Simulation summary

GdRu2B2(0 0 1) (Fddd, no. 70), film 4.9 angstroms in thickness
functional: HSE
theoretical electronic band gap: 0.00 eV

CaMn4Al8 (Immm, no. 71), neutral V_Al (12-fold site), 26-atom host supercell, chemical potentials taken from the elemental phases
functional: HSE
remark: doubtful: it includes the strain energy of another functional's geometry
ΔEf: -6.52 eV

rock-salt ZnO (Fm-3m), Sc substituting for Zn, 1 in 27
functional: HSE
theoretical widest gap in the density of states around EF: 2.549 eV
theoretical E_gap (HOMO-LUMO): 0.000 eV
measured: undoped ZnO (P63mc): band gap = 3.37 eV (300 K)

Fe4CoPd2Ni(1 1 0) (P4mm, no. 99), film 7.5 angstroms in thickness
functional: GGA-PBEsol
net magnetic moment μ: 1.85 μB/atom

CuP2BiSe6 (R-3, no. 148), freestanding sheet, 1L
functional: HSE06+D3
theoretical electronic band gap: 2.36 eV
measured: bulk CuP2BiSe6 (P-31c): band gap = 1.2 eV (powder, 295 K, diffuse reflectance)

Sr2Zn6Sn3 (P31m), neutral Sn vacancy, 33-atom cell, from the pure elements
functional: HSE
remark: doubtful: it includes the strain energy of another functional's geometry
ΔEf: 1.28 eV

sodium iodate(1 0 0) (Pnma, no. 62), film 6.4 angstroms in thickness
functional: HSE
average nearest-neighbour interatomic distance: 1.911 Å
film thickness measured between the outermost atomic centers: 5.250 Å
smallest interatomic separation: 1.793 Å

ScGe2TaO8 (I-4, no. 82), neutral Ta_Ge (site 1 of 2), cell size N_atoms = 24
functional: HSE
theoretical widest gap in the density of states around EF: 3.790 eV
theoretical E_gap (HOMO-LUMO): 1.133 eV
net μ_spin per cell: 1 Bohr magnetons
maximum atom-resolved spin moment: 0.508 Bohr magnetons

SrCaMg2Zn2Ge4 (C222, no. 21)
functional: GGA-PBEsol
atomic volume: 20.8 Å³ per atom

alpha-PbO2-type tin dioxide (Pbcn, no. 60), Pd_Sn, 1 in every 8 substituted
functional: PET-OMat-S (machine-learned potential)
substitutional energy: 4.25 eV

Sn2PtSe6 (P-31m, no. 162), freestanding sheet, 1L
functional: rVV10
theoretical electronic band gap: 1.27 eV

Ti4Fe5Ga(1 0 1) (P4/mmm, no. 123), film 11.4 angstroms in thickness
functional: r²SCAN+rVV10
remark: doubtful
WF: 3.90 eV

Sn3PtS7Te (R3m, no. 160), Bi_Sn, 1 in every 6 substituted
functional: r²SCAN+D3(BJ)
substitutional energy: 1.24 eV

UCu2P2 (P-3m1), (11-20) surface, 7.7 Å film
functional: DFT-LDA
electronic DOS in a window of about ±0.2 eV centered on the Fermi energy: 1.240 states/eV per atom
spin polarization near EF: 98.27 %
maximum atom-resolved spin moment: 1.970 Bohr magnetons

PtSSe (C2/m, no. 12), freestanding sheet, 3 layers thick
functional: r²SCAN+D3(BJ)
conduction band minimum below the vacuum level: 4.77 eV

Na2Mn3Cl8 (R-3m, no. 166), O_Cl (3-fold site), 1 in every 16 substituted
functional: LDA+U
net μ_spin per cell: 29 Bohr magnetons
maximum atom-resolved spin moment: 4.563 Bohr magnetons